r²SCAN run on Fe8Ga (I4/mmm), (310) surface finished: specific surface energy = 2.32 J/m^2
r²SCAN run on LuCu₂Si₂(103) surface (I4/mmm, tetragonal) finished: r²SCAN adsorption energy of H = -0.298 eV, E_ads of CO (r2SCAN) = -0.92 eV, ΔE(H*) − ΔE(CO*) computed with r2SCAN = 0.63 eV
a Pourbaix diagram (r²SCAN, with tabulated energies of ions and oxides) run on Ti₃C (Immm, orthorhombic), pH: 1 finished: Pourbaix decomposition energy at pH 1 and 0.3 V = 3.82 eV per atom, atomic fraction lost to dissolution or gas evolution at pH 1 and 0.3 V (excluding O and H) = 100 %, V(O-containing solid products)/V(parent) at pH 1, E = 0.3 V = 0.0
r²SCAN+rVV10 run on Pr₂GaAl₂Ge (Pmm2, orthorhombic) finished: E_form = -0.71 eV per atom
r²SCAN run on Li₃AgZn(112) surface (P2₁/m, monoclinic) (remark: on (112), N next to Li, H to Li and Zn) finished: r2SCAN activation energy for NH₃ dissociation from the gas phase = 0.31 eV, NH₃ dissociation barrier relative to the adsorbed molecule at the r2SCAN level = 1.04 eV, r2SCAN transition-state energy for NH₃ dissociation = 0.311 eV, final-state energy for NH₃ dissociation onto adjacent sites (r2SCAN) = -0.89 eV
r²SCAN run on Hf₂C (Fd3̄m, cubic) finished: incompressibility = 153 GPa
r²SCAN run on AuThN (P4/nmm, tetragonal) finished: density = 12.07 g cm⁻³, E_compound − E_competing phases = -13 meV atom⁻¹, cohesion energy = 6.14 eV per atom, total density of states (TDOS) at EF = 0.03 per eV per atom
r²SCAN+rVV10 run on CsMgScTe3 (Cmcm) finished: incompressibility = 23 GPa
r²SCAN run on Y₂Zn₃(103) surface (Immm, orthorhombic) finished: work function = 3.55 eV
r²SCAN+rVV10 run on Fe₂Ni₃ (C2/m, monoclinic) finished: incompressibility = 207 GPa
r²SCAN run on La₂Th₂Ir₆O₁₉ (C2, monoclinic) finished: shear modulus = 66 GPa, modulus of elasticity in tension = 173 GPa
r²SCAN run on Ca₂BiO₂(AsO₄) (Cmc2₁, orthorhombic) finished: shear modulus = 32 GPa, modulus of elasticity in tension = 84 GPa
r²SCAN run on BaIn2 (Imma) finished: atomic volume = 32.6 Å^3/atom
r²SCAN run on NaOCN (Cm), no spin finished: E_form = -1.05 eV per atom
HSE06 with spin-orbit coupling where it matters, at 300 K run on LaYTe₃ (Pnma, orthorhombic), carriers: holes finished: hole density-of-states effective mass (HSE06) = 0.64 m₀
HSEsol run on K₁₆Bi₇GaCl₄₀ (Cm, monoclinic) finished: E_form = -1.63 eV per atom
r²SCAN run on Re₂Si (I4/mmm, tetragonal) (remark: with spin-orbit coupling) finished: E_compound − E_competing phases = 45 meV atom⁻¹
a hydrogen-like model (on r²SCAN's band mass) run on Sr₃Ga₂O₆ (I4/mmm, tetragonal), interstitial lithium atom (Liᵢ) (remark: a hydrogen-like estimate) finished: donor energy level below the bottom of the conduction band = 0.02 eV, deepest defect transition level, from the nearer of the VBM and CBM = 0.02 eV
PBEsol run on C15 ScAl₂ (Fd3̄m, cubic) finished: E_form = -0.49 eV per atom [lab value: formation enthalpy = -141.6 kJ/mol (reaction calorimetry)]
RPBE run on Ta₃W₄ (I4/mmm, tetragonal) (remark: −2.28 eV on another face) finished: ΔE_O (RPBE) = -2.02 eV
r²SCAN run on BiInO₃ (Pna2₁, orthorhombic) finished: εs = 47.4 [lab value: BiInO3 (Pnma): static permittivity = 45 (film, impedance analyser)]
r²SCAN+rVV10, without spin-orbit coupling, over all directions run on Cd₂Zn₂Te₃Se (C2, monoclinic) finished: electron effective mass = 0.11 m₀
r²SCAN run on Ca₂CuIn₃ (P3m1, trigonal) finished: E_form = -0.41 eV per atom
r²SCAN run on CaPt3 (Pm-3m) finished: E_form = -0.64 eV per atom